Computed values

[DFT (r2SCAN)] PaO₂(IO₃) [Pna2₁, orthorhombic]: clamped-ion dielectric permittivity ε(∞) = 3.95, lowest zone-centre optical mode frequency = 33 cm^-1, highest zone-centre phonon wavenumber with the longitudinal-optical (LO) correction = 873 cm^-1, mean polar phonon frequency = 164 cm^-1, ionic contribution to the static dielectric constant = 8.8
[optB86b-vdW] ThH₂Br₂ [P3̄m1, trigonal]: ΔH_f = -1.20 eV/atom
[r2SCAN, of the electrons alone, at long wavelengths] Ag₅Cu₃S₄ (silver copper sulfide) [R3̄m, rhombohedral]: n = 3.038, refractive index anisotropy (Δn) = 0.202
[DFT (r2SCAN)] Ir₅Zn₂B₂As [P4/mbm, tetragonal]: ρ_calc = 15.37 g/cc, energy of cohesion = 5.57 eV/atom, DOS at E_F = 0.252 per eV per atom
[anisotropic Eliashberg theory in PBEsol] AcTc₂Si₂ (actinium technetium silicide) [I4/mmm, tetragonal]: T_c (aniso. Eliashberg) = 3.3 K
[hybrid DFT (HSE06)] rock-salt lanthanum monophosphide [Fm3̄m, cubic]: volume = 27.7 Å³ per atom; vs experimental value: volume = 27.34 Å³/atom (diffraction)
[r2SCAN+rVV10] Rb-Bi compound Rb₅Bi₄ [C2/m, monoclinic]: net magnetization = 0.00 μB per atom
[DFT (PBE)] Ca-Pd-Al compound CaPd₂Al₃ [P6/mmm, hexagonal]: volume = 18.2 Å³ per atom